formula & symmetry & theory & energy of formation [eV/atom] & measured \\
\hline
LiI·H2O & Pmma & rev-vdW-DF2 & -1.16 & LiH2IO (Pm-3m): formation enthalpy = -590.5 kJ/mol, or -1.224 eV/atom (powder, 298.15 K, National Bureau of Standards evaluation of thermochemical measurements) \\
FeZrTe & F-43m & r2SCAN & -0.44 & - \\
Ba8Ti3SiS16 & Pm & r2SCAN & -2.07 & - \\
Sb2SiS2F6 & C2 & r2SCAN+rVV10 & -2.20 & - \\
TlBiTe2 & R-3m & vdW-DF-cx & -0.28 & - \\
AuBI4 & P-42c & r2SCAN+rVV10 & 0.00 & - \\
AgInTe & Pnma & r2SCAN & -0.15 & - \\
Sn4OSe3 & Pmn21 & r2SCAN+rVV10 & -0.64 & - \\
AgSbS2 & P21/m & r2SCAN+rVV10 & -0.21 & AgSbS2 (phase not stated): formation enthalpy = -103 kJ/mol (298 K, EMF) \\
LiAl(CN2)2 & Pnnm & r2SCAN+D4 & -0.68 & - \\
CsRb4SbTe & P4/mmm & r2SCAN+rVV10 & -0.82 & - \\
Cd(BH4)2 & I41/acd & r2SCAN+rVV10 & -0.05 & - \\